Simulation summary

When GaAlBN3 (No. 156) (under 5 GPa pressure) is calculated with PET-MAD-S 1.6 (machine-learned potential) (remark: without LO-TO splitting), the highest-frequency Γ mode without LO–TO splitting is 1133 cm⁻¹.
When K2NaCl3 (No. 164) (ε_biax = +0.75% in the (0001) plane) is calculated with DFT (PBEsol) (remark: without LO-TO splitting), the highest-frequency Γ mode without LO–TO splitting is 201 cm⁻¹.
When ordered Al0.25In0.75P (No. 215) is calculated with DFT-LDA (remark: without LO-TO splitting), the highest-frequency Γ mode without LO–TO splitting is 401 cm⁻¹.
Experiment gives unstrained Ge3N4 (Fd-3m) a highest zone-centre phonon of 856 cm⁻¹ (powder, Raman spectroscopy). We ran DFT (PBEsol) on β-trigermanium tetranitride (No. 176) (ε_biax = +1.5% in the (0001) plane, all other strains zero) (remark: without LO-TO splitting) and found that its highest-frequency Γ mode without LO–TO splitting is 857 cm⁻¹.